{"compound": "monoclinic ZrO2", "space_group": "P21/c, monoclinic", "method": "LDA", "computed band gap E_g [eV]": 3.37, "measured": "band gap 5.5 eV"}
{"compound": "Ta2AsP", "space_group": "Imm2, orthorhombic", "system": "(010) surface, 8.5 Å thin film", "method": "RPBE", "E_vac − E_F [eV]": 4.59}
{"compound": "antifluorite K2O", "method": "r2SCAN", "lattice parameter a [Å]": 6.364, "ρ [g/cm³]": 2.428, "mean distance to the closest neighbouring atom [Å]": 2.756, "minimum interatomic distance [Å]": 2.756, "measured": "a = 6.436 Å (anti-fluorite, 298 K), density 2.3 g/cm³ (cubic)"}
{"compound": "ZrTiGe2Si2", "space_group": "F222, orthorhombic", "system": "(110) surface, 11.0 Å thin film", "method": "PET-OMAD-S (machine-learned potential)", "surface energy per unit area [J/m²]": 1.94}
{"compound": "SnSiO4", "space_group": "Cmmm", "method": "MS2", "remark": "doubtful: it includes the strain energy of another functional's geometry", "formation energy from the elements [eV atom⁻¹]": -2.24}
{"compound": "InGaZnO4", "space_group": "R3m, rhombohedral", "system": "Hg substitutional on Ga (HgGa), on 1 of 4 sublattice sites", "method": "SevenNet-l3i5 (machine-learned potential)", "substitutional energy [eV]": 5.19}
{"compound": "L12 Ni3Pt", "method": "PBE", "lattice parameter a [Å]": 3.655, "measured": "a = 3.67 Å (cP4)"}
{"compound": "CdSb", "space_group": "Pbca, orthorhombic", "system": "(001) surface, 17.1 Å thin film", "method": "revPBE", "conduction band minimum below the vacuum level [eV]": 3.82}